Zr3Co (Cmcm): calculated and measured properties

Volume
- calculated, SevenNet-l3i5 (machine-learned potential): 19.94 Å³/atom
- calculated, HSE12s: 19.98 Å³/atom
- calculated, PET-OMAD-S (machine-learned potential): 19.05 Å³/atom
- calculated, DFT (PBE): 19.83 Å³/atom
- calculated, r2SCAN+rVV10: 19.57 Å³/atom
- calculated, r2SCAN meta-GGA: 19.93 Å³/atom
- calculated, DFT (PBEsol): 19.01 Å³/atom
- calculated, DFT-LDA: 18.45 Å³/atom
- calculated, HSE06 hybrid DFT: 19.79 Å³/atom
- calculated, HSE03: 19.78 Å³/atom
- measured: 19.83 Å³/atom (diffraction)

Density
- calculated, r2SCAN meta-GGA: 6.93 g/cm³
- calculated, DFT (PBEsol): 7.26 g/cm³
- calculated, DFT (PBE): 6.96 g/cm³
- calculated, DFT-LDA: 7.48 g/cm³
- measured: 7.07 g/cm³ (PuBr3 (BRe3) type)